Simulation summary

Y3CuSiS7 (space group P63) by DFT (r2SCAN) -> length of lattice vector a 9.888 angstrom, lattice parameter c 5.702 angstrom [experiment: a = 9.84 Å (hexagonal)]
trigonal NbMoCoAl9 (space group P312), Ag_{Al} center (site 3 of 4), sublattice concentration 1/27 by DFT (r2SCAN) -> length of lattice vector a 4.894 angstrom, lattice parameter c 8.721 angstrom, ⟨d_NN⟩ (dopant site, 12-fold coordination) 2.816 angstrom, volumetric strain based on volume per atom 0.483 %
Ta5Nb2C7 (space group R-3m), V substituting for Ta (site 2 of 3), 6.67% V by DFT (r2SCAN) -> length of lattice vector a 3.153 angstrom, lattice parameter c 54.01 angstrom, ⟨d_NN⟩ (dopant site, 6-fold coordination) 2.199 angstrom, volumetric strain based on volume per atom -0.729 %
Ti8In2C3N3 (space group P-3m1), Al substituting for In, 12.5% Al by DFT (r2SCAN) -> length of lattice vector a 3.068 angstrom, lattice parameter c 23.81 angstrom, ⟨d_NN⟩ (dopant site, 12-fold coordination) 3.014 angstrom, volumetric strain based on volume per atom -0.542 %
orthorhombic RuAl2 (space group Fddd), Br_{Ru} center, sublattice concentration 1/8 by DFT (r2SCAN) -> length of lattice vector a 4.716 angstrom, unit-cell edge length b 8.070 angstrom, lattice parameter c 9.057 angstrom, ⟨d_NN⟩ (dopant site, 10-fold coordination) 2.763 angstrom, volumetric strain based on volume per atom 4.502 %
monoclinic ordered TiNiGe0.25Si0.75 (space group Pm), Sc_{Ti} center (next to 1 Ge, 6 Ni and 4 Si), 25% Sc-doped by DFT-PBEsol -> length of lattice vector a 6.186 angstrom, unit-cell edge length b 3.691 angstrom, lattice parameter c 7.035 angstrom, ⟨d_NN⟩ (dopant site, 11-fold coordination) 2.757 angstrom, volumetric strain based on volume per atom 3.075 %
orthorhombic TiGe2 (space group Pnma) by DFT (r2SCAN) -> length of lattice vector a 6.078 angstrom, unit-cell edge length b 3.633 angstrom, lattice parameter c 8.907 angstrom, calculated density 6.523 g/cm^3, avg. NN distance r_NN 2.593 angstrom, average distance from Ti to its 9 nearest neighbors 2.734 angstrom [experiment: TiGe2 (TiSi2 type, Fddd): density = 6.69 g/cm³ (X-ray)]
SrAu2SnS4 (space group I222) by DFT (r2SCAN) -> length of lattice vector a 6.520 angstrom, unit-cell edge length b 7.677 angstrom, calculated density 5.853 g/cm^3
tetragonal Cs2SCl4Br2 (space group I4/mmm), Se_{Br} center, sublattice concentration 1/8 by DFT (r2SCAN) -> length of lattice vector a 7.547 angstrom, lattice parameter c 10.10 angstrom, d_avg (doped site to nearest atom) 2.286 angstrom, volumetric strain based on volume per atom 0.176 %
tetragonal Ti6RuCo3Cu2 (space group P4mm) by DFT (r2SCAN) (remark: doubtful) -> length of lattice vector a 3.029 angstrom, lattice parameter c 18.17 angstrom
C15 ScIr2 (space group Fd-3m) by DFT (r2SCAN) -> length of lattice vector a 7.373 angstrom [experiment: a = 7.348 Å (C15)]
hexagonal CuTiGe (space group P6_3mc) by DFT (r2SCAN) -> length of lattice vector a 4.091 angstrom, lattice parameter c 5.935 angstrom, calculated density 7.107 g/cm^3, avg. NN distance r_NN 2.480 angstrom, smallest interatomic separation 2.387 angstrom
orthorhombic SrLuCuSe3 (space group Cmcm) by hybrid DFT (HSE06) -> length of lattice vector a 4.061 angstrom, unit-cell edge length b 13.54 angstrom, lattice parameter c 10.47 angstrom [experiment: a = 4.05, b = 13.457, c = 10.402 Å (on the paper's own axes)]
orthorhombic TiPdSi (space group Pnma) by DFT (r2SCAN) -> length of lattice vector a 6.335 angstrom, unit-cell edge length b 3.770 angstrom, lattice parameter c 7.385 angstrom [experiment: a = 6.324, b = 3.779, c = 7.394 Å (quoted from experiment, on the paper's own axes)]
orthorhombic Mg2Au3Ag3 (space group Immm), Hg_{Au} center (14-fold site), sublattice concentration 1/12 by DFT (r2SCAN) -> length of lattice vector a 4.791 angstrom, unit-cell edge length b 4.792 angstrom, lattice parameter c 12.30 angstrom, ⟨d_NN⟩ (dopant site, 14-fold coordination) 3.080 angstrom, volumetric strain based on volume per atom 0.760 %
triclinic Cd4Hg3Se2Te5 (space group P1) by DFT (r2SCAN) -> length of lattice vector a 4.570 angstrom, unit-cell edge length b 10.16 angstrom, lattice parameter c 11.15 angstrom
tetragonal SrAuZn3 (space group I4mm) by DFT (r2SCAN) -> length of lattice vector a 4.315 angstrom, lattice parameter c 11.07 angstrom, calculated density 7.743 g/cm^3, avg. NN distance r_NN 2.722 angstrom, smallest interatomic separation 2.564 angstrom
hexagonal Ca2VIr3 (space group P6_3/mmc) by DFT (r2SCAN) -> length of lattice vector a 5.536 angstrom, lattice parameter c 7.918 angstrom
double perovskite Ba2CdReO6, Sr_{Ba} center, sublattice concentration 1/8 by DFT (r2SCAN) -> length of lattice vector a 8.322 angstrom, ⟨d_NN⟩ (dopant site, 12-fold coordination) 2.915 angstrom, volumetric strain based on volume per atom -0.599 %
Mn2Fe3Co2Ni3 (space group Pm) by DFT-PBEsol -> length of lattice vector a 6.025 angstrom, unit-cell edge length b 2.447 angstrom, lattice parameter c 7.394 angstrom
hexagonal Mg2Sc3Pt3 (space group P6_3/mcm), Pd_{Pt} center, sublattice concentration 1/12 by DFT (r2SCAN) -> length of lattice vector a 7.999 angstrom, lattice parameter c 5.472 angstrom, ⟨d_NN⟩ (dopant site, 9-fold coordination) 2.836 angstrom, volumetric strain based on volume per atom 0.034 %
Ga5AlAsSb5 (space group Pm) by DFT (r2SCAN) -> length of lattice vector a 7.426 angstrom, unit-cell edge length b 4.293 angstrom, lattice parameter c 10.50 angstrom
Sc4GaN3 (space group P63/mmc), S substituting for N (site 1 of 2), 4.17% S by DFT (r2SCAN) -> length of lattice vector a 3.220 angstrom, lattice parameter c 24.46 angstrom, ⟨d_NN⟩ (dopant site, 6-fold coordination) 2.398 angstrom, volumetric strain based on volume per atom 1.472 %
tetragonal CoNi2Cu (space group I-4m2) by DFT-PBEsol -> length of lattice vector a 3.464 angstrom, lattice parameter c 7.076 angstrom
CdZn2S2Se (space group R3m) by hybrid DFT (HSE06) -> length of lattice vector a 3.980 angstrom, lattice parameter c 29.82 angstrom, calculated density 4.702 g/cm^3, avg. NN distance r_NN 2.416 angstrom, smallest interatomic separation 2.348 angstrom
tetragonal Y3ZrRh4 (space group P4/mmm) by DFT (r2SCAN) -> length of lattice vector a 3.350 angstrom, lattice parameter c 13.84 angstrom
monoclinic SrAgCrSe3 (space group P2_1/m), Pb_{Ag} center, sublattice concentration 1/4 by DFT (r2SCAN) -> length of lattice vector a 7.827 angstrom, unit-cell edge length b 3.990 angstrom, lattice parameter c 9.699 angstrom, ⟨d_NN⟩ (dopant site, 8-fold coordination) 3.102 angstrom, volumetric strain based on volume per atom 5.598 %
tetragonal EuBi2O4Br (space group P4/mmm), Ti_{Eu} center, sublattice concentration 1/4 by DFT-PBEsol -> length of lattice vector a 3.873 angstrom, lattice parameter c 9.148 angstrom, ⟨d_NN⟩ (dopant site, 8-fold coordination) 2.280 angstrom, volumetric strain based on volume per atom -1.008 %
tetragonal Hf5In (space group P4/mmm) by DFT (r2SCAN) -> length of lattice vector a 3.139 angstrom, lattice parameter c 13.55 angstrom, calculated density 12.53 g/cm^3, avg. NN distance r_NN 3.132 angstrom, smallest interatomic separation 3.129 angstrom
trigonal BaSi2, Sc_{Ba} center, 25% Sc-doped by DFT (r2SCAN) -> length of lattice vector a 4.005 angstrom, lattice parameter c 5.120 angstrom, ⟨d_NN⟩ (dopant site, 6-fold coordination) 3.079 angstrom, volumetric strain based on volume per atom -6.965 %
orthorhombic ZrI2Cl (space group Amm2), F_{Cl} center, 25% F-doped by r²SCAN+D3(BJ) -> length of lattice vector a 6.305 angstrom, unit-cell edge length b 12.53 angstrom, lattice parameter c 7.386 angstrom, ⟨d_NN⟩ (dopant site, 2-fold coordination) 2.148 angstrom, volumetric strain based on volume per atom 0.648 %
tetragonal Y4Ge2N (space group I4/mmm), As_{Ge} center, sublattice concentration 1/10 by DFT (r2SCAN) -> length of lattice vector a 4.577 angstrom, lattice parameter c 15.24 angstrom, ⟨d_NN⟩ (dopant site, 9-fold coordination) 3.219 angstrom, volumetric strain based on volume per atom -0.131 %